Computed values

| Crystal | Space group | Case | Method | Calculated Eg (direct) [eV] | measured |
|---|---|---|---|---|---|
| La1 Nb2 O8 Sc1 | I-4, #82 | +3% uniaxial deformation along [001], cell otherwise fixed | PBEsol | 3.511 | - |
| Ag1 La1 O2 | R-3m, #166 | at p = 2.5 GPa | LDA | 2.874 | - |
| O2 Sn1 | P3_221, #154 | - | HSE06 | 3.433 | O2 Sn1 (rutile, P42/mnm): band gap = 3.7 eV |
| ordered KTa0.5Nb0.5O3 | R3m, #160 | - | PBEsol | 1.877 | - |
| ordered Mg0.2Zn0.8S | R3m, #160 | at p = 16 GPa | WC | 2.828 | - |
| C1 Cu4 O6 Si1 | C2, #5 | at p = 8 GPa | HSE03 | 2.781 | - |
| cubic perovskite CsPbI3 | - | at p = 2 GPa | PBE | 1.142 | - |
| ordered CsSnCl1.5Br1.5 | P-4m2, #115 | - | PBE | 0.804 | CsSnCl1.5Br1.5 (alloy, Pm-3m): band gap = 2.26 eV (diffuse reflectance) |